Simulation summary

Co2MnSn [F-43m] was studied in r²SCAN, where its calculated bandgap energy equals 0.0 eV.

Li2O [Fm-3m] was studied in HSE06, where its calculated bandgap energy equals 6.7 eV. In the lab, Li2O (Fm-3m) shows a band gap of 8.0 eV.

HNaO5Si2 [C2/m] was studied in HSE06, where its calculated bandgap energy equals 6.5 eV.

MgNaO4V [Cmcm] was studied in r²SCAN, where its calculated bandgap energy equals 4.0 eV.

Within evGW0, orthorhombic silicon diselenide is found to have a calculated bandgap energy of 3.4 eV. Measurements on SiSe2 (phase not stated) find a band gap of 2.4 eV.

Within HSE06, perovskite neodymium scandate (remark: 4f levels left out) is found to have a calculated bandgap energy of 6.2 eV. When NdScO3 (Pnma) is measured, the band gap is 5.52 eV (film, ellipsometry).

Within HSE06, Sr2CuTeO6 [I4/m] is found to have a calculated bandgap energy of 3.5 eV.

Within r2SCAN+rVV10, aluminum tetraoxycarbide [Cmc21] is found to have a calculated bandgap energy of 4.3 eV.

H3IO [R3m] was studied in HSE06, where its calculated bandgap energy equals 4.9 eV.

Within HSE06, Ba4BiInO8 [Cmmm] is found to have a calculated bandgap energy of 2.6 eV.

O7PbTi3 [P21/m] was studied in HSE06, where its calculated bandgap energy equals 3.4 eV.

Within r2SCAN+rVV10, Bi4Mg5Sr [P-3m1] (remark: without spin-orbit coupling) is found to have a calculated bandgap energy of 0.6 eV.

BiPO4 [P21/m] was studied in HSE06, where its calculated bandgap energy equals 5.3 eV. Experiment gives it a band gap of 4.54 eV (powder, diffuse reflectance).

Within HSE06, half-Heusler PtSbSc [F-43m] is found to have a calculated bandgap energy of 0.9 eV.

chalcopyrite zinc silicon arsenide [I-42d] was studied in DD-r2SCANH with spin-orbit coupling, where its calculated bandgap energy equals 1.8 eV. Experiment gives ZnSiAs2 (I-42d) a band gap of 1.7 eV.

Within r²SCAN, C3OsTh3 [Cmcm] is found to have a calculated bandgap energy of 0.0 eV.